Computed values

scheelite SrWO4 (I41/a) (+0.8% uniaxial strain along [110]) was studied in DFT (r2SCAN), where its V/N equals 14.7 Å³/atom.
Within DFT-PBEsol, BaPtIrGe2 (I-4m2) is found to have a V/N of 21.1 Å³/atom.
RhPt3 (Pm-3m) was studied in TM, where its V/N equals 14.7 Å³/atom.
β-cristobalite silica (I-42d) was studied in DFT-PBEsol, where its V/N equals 15.2 Å³/atom. Measurements on SiO2 (P3221) find a volume of 12.54 Å³/atom (diffraction).
NbMo2SiC4 (P3m1) was studied in hybrid DFT (HSE06), where its V/N equals 12.1 Å³/atom.
BaN6 (Fddd) was studied in DFT (LDA) (remark: doubtful: it relaxed to a cell whose proportions differ from the given one's by over 8%), where its V/N equals 15.9 Å³/atom.
Within DFT (LDA), TiNi2Sn (Fm-3m) is found to have a V/N of 13.3 Å³/atom. As measured, TiNi2Sn (Fm-3m) has a volume of 14.11 Å³/atom (diffraction).
Within DFT-PBEsol, MnCo2Pd (P4mm) (under an applied pressure of 9 GPa) is found to have a V/N of 11.7 Å³/atom.
Within SOGGA, TiV (Imma) is found to have a V/N of 14.7 Å³/atom.
V4CrNi (P4/mmm) was studied in DFT (r2SCAN), where its V/N equals 12.4 Å³/atom.
Within DFT-PBEsol, Ba2AgO2F (R-3m) is found to have a V/N of 22.0 Å³/atom.
Within PET-MAD-S 1.6+D3(BJ) (machine-learned potential), Ge3Si (P-4m2) (under an applied pressure of 4 GPa) is found to have a V/N of 20.8 Å³/atom.
Within CHGNet 0.3.0 (machine-learned potential), CrB-type nickel monoboride is found to have a V/N of 8.0 Å³/atom. Measurements on it find a volume of 8.02 Å³/atom (diffraction).
Within HSEsol, LuWO4 (P2/c) is found to have a V/N of 11.5 Å³/atom.
Within r²SCAN+rVV10, NaIn3P2Te2 (P-4m2) (-2% biaxial strain in the (001) plane) is found to have a V/N of 30.3 Å³/atom.
Cu3Sn (I4/mmm) was studied in DFT-PBEsol, where its V/N equals 13.8 Å³/atom. Measurements on Cu3Sn (Cmcm) find a volume of 14.29 Å³/atom (293 K, diffraction).
SrPdAuGe2 (F222) was studied in GAM, where its V/N equals 22.1 Å³/atom.
Within MACE-MPA-0 (machine-learned potential), wurtzite ZnTe (P63mc) is found to have a V/N of 29.9 Å³/atom. Measurements on ZnTe (P63mc) find a volume of 27.59 Å³/atom (diffraction).
Within r²SCAN+D3(BJ), HgB2C8N8 (P-3m1) (+1.5% biaxial strain parallel to (0001)) is found to have a V/N of 16.8 Å³/atom.
Within DFT (r2SCAN), calcium pyroantimonate (C2/m) is found to have a V/N of 16.1 Å³/atom. Measurements on Ca2Sb2O7 (Fd-3m) find a volume of 12.27 Å³/atom (diffraction).
Within PET-MAD-S 1.6 (machine-learned potential), lithium hexafluorotitanate (P-31m) is found to have a V/N of 10.0 Å³/atom. Experiment gives Li2TiF6 (P42/mnm) a volume of 10.64 Å³/atom (diffraction).
Within DFT-PBEsol, LuAu4Sn (P6/mmm) is found to have a V/N of 19.6 Å³/atom.
Within MS1, GeSi6C (R3m) is found to have a V/N of 18.2 Å³/atom.
Within hybrid DFT (HSE06), V4ZnAlN2 (P-6m2) is found to have a V/N of 11.4 Å³/atom.
Within MACE-MPA-0 (machine-learned potential), barium metatantalate (C2/m) is found to have a V/N of 16.1 Å³/atom.
Within DFT-PBEsol, BaSrW2O8 (I-4m2) is found to have a V/N of 17.9 Å³/atom.
Ag2VPO6 (C2/m) (under an applied pressure of 8 GPa) was studied in MACE-MPA-0 (machine-learned potential), where its V/N equals 11.8 Å³/atom. Measurements on Ag2VPO6 (C2/m) at ambient pressure find a volume of 12.33 Å³/atom (diffraction).
Within optB88-vdW, W5Ag (Cmmm) (+2% biaxial strain in the (001) plane) is found to have a V/N of 16.9 Å³/atom.
Ir2MgGa (Fm-3m) was studied in HSEsol, where its V/N equals 13.7 Å³/atom.
RuAl2 (Fddd) (-1.5% uniaxial strain along [010]) was studied in LAK, where its V/N equals 13.9 Å³/atom.
Within GFN1-xTB (tight binding), Al5P3As2 (R3m) (-2.4% biaxial strain parallel to (0001)) is found to have a V/N of 20.7 Å³/atom.
Rh5Cu (P4/mmm) (under an applied pressure of 16 GPa) was studied in vdW-DF2, where its V/N equals 14.0 Å³/atom.